When TaWMo2As4 [P-6m2] is calculated with GGA-PBEsol, the density is 8.788 g/cc, the ⟨dNN⟩ is 2.470 angstrom, the a is 4.283 angstrom, the lattice constant c is 10.19 angstrom and the mean bond length between the As site and its 5 nearest neighbours is 2.503 angstrom.
We ran GGA-PBE on Cr2AlB2 [Cmmm] and found that its density is 5.354 g/cc, its ⟨dNN⟩ is 2.024 angstrom, its a is 2.922 angstrom, its b is 11.05 angstrom, its lattice constant c is 2.931 angstrom and its mean bond length between the Cr site and its 6 nearest neighbours is 2.171 angstrom. Measurements on it find a = 2.939, b = 11.06, c = 2.971 Å (powder X-ray diffraction, on the paper's own axes).
We ran GGA-PBE on TaNbW2 [C2/c] and found that its density is 15.71 g/cc, its ⟨dNN⟩ is 2.791 angstrom, its a is 6.477 angstrom, its b is 9.148 angstrom, its lattice constant c is 5.581 angstrom and its conventional unit cell angle β is 124.9 degrees.
When half-Heusler ErNiSb ((001) in-plane biaxial strain of -2.25%) is calculated with GGA-PBEsol, the density is 9.749 g/cc, the ⟨dNN⟩ is 2.680 angstrom, the shortest bond length from Er to its first coordination sphere is 2.680 angstrom, the maximum first-shell bond length around erbium is 2.680 angstrom and the εzz (z normal to the (001) plane) is 1.202 %.
We ran GGA-PBE on LiCrC2O6 [R32] and found that its density is 2.948 g/cc, its ⟨dNN⟩ is 1.469 angstrom, its a is 4.658 angstrom, its lattice constant c is 16.09 angstrom and its mean bond length between the Cr site and its 6 nearest neighbours is 2.021 angstrom.
When NTiW [P3m1] is calculated with GGA-PBEsol, the density is 11.39 g/cc, the ⟨dNN⟩ is 2.075 angstrom, the a is 2.980 angstrom, the lattice constant c is 4.658 angstrom and the mean bond length between the N site and its 6 nearest neighbours is 2.084 angstrom.
We ran GGA-PBE on GeCO4 [P4/nbm] and found that its density is 5.175 g/cc, its ⟨dNN⟩ is 1.540 angstrom, its a is 4.914 angstrom, its lattice constant c is 3.949 angstrom and its mean bond length between the Ge site and its 8 nearest neighbours is 2.139 angstrom.
We ran PBE+D3(BJ) on S3Se3Sn2Ti [P3m1] and found that its density is 5.060 g/cc, its ⟨dNN⟩ is 2.576 angstrom, its a is 3.657 angstrom and its mean bond length between the Sn site and its 6 nearest neighbours is 2.628 angstrom.
We ran r²SCAN on GeLi2PbS4 [P-421m] and found that its density is 3.922 g/cc, its ⟨dNN⟩ is 2.418 angstrom, its a is 5.823 angstrom and its lattice constant c is 10.54 angstrom. When GeLi2PbS4 (tetragonal, I-42m) is measured, the density is 4.244 g/cm³ (173 K, calculated from X-ray cell).
We ran r²SCAN+rVV10 on In8SSe6W [P3m1] and found that its density is 5.968 g/cc, its ⟨dNN⟩ is 2.622 angstrom, its a is 3.969 angstrom, its lattice constant c is 32.80 angstrom and its mean bond length between the W site and its 3 nearest neighbours is 2.464 angstrom.
When ordered Mo0.5W0.5S2 [P-6m2] is calculated with rev-vdW-DF2, the density is 6.295 g/cc, the ⟨dNN⟩ is 2.413 angstrom, the a is 3.170 angstrom, the lattice constant c is 12.37 angstrom and the mean bond length between the S site and its 3 nearest neighbours is 2.413 angstrom.
When ordered SrI0.25Cl1.75 [Pm] is calculated with LDA, the density is 4.047 g/cc, the ⟨dNN⟩ is 2.923 angstrom, the a is 7.630 angstrom, the b is 4.369 angstrom, the lattice constant c is 8.931 angstrom and the conventional unit cell angle β is 90.98 degrees.